Simulation summary

formula  symmetry  lab value  functional  result
A-site-ordered perovskite Fe₄Cu₃TmO₁₂  Im3̄  -  r²SCAN linear response, mean field  Néel temperature in the mean-field approximation (linear response) 853 K
CrLuCs₂S₄  R3̄m  -  r²SCAN+rVV10  ρ 5.16 g/cc; formation energy with respect to competing phases 29 meV per atom; cohesive energy per atom 4.42 eV atom⁻¹
Al₂Rb₂Se₃S  P1̄  -  r²SCAN+rVV10  E_form -1.38 eV atom⁻¹
Ir₂CaO₆  P3̄1m  -  PBE  E_form -1.26 eV atom⁻¹
GaPO₄  I4̄  GaPO4 (P3121): band gap = 7.1 eV  HSE06  computed band-gap energy 6.82 eV
AlYbLiF₆  P3̄1c  -  HSE06  computed band-gap energy 2.95 eV
Zn₂P₂S₆  C2/m  optical gap = 3.3 eV (taking the gap as direct, at room temperature, from a Tauc plot of absorption, on a single crystal)  DD-r²SCANH with spin-orbit coupling  computed band-gap energy 3.62 eV
Ti2Ni  I4/mcm  -  PBE  computed band-gap energy 0.00 eV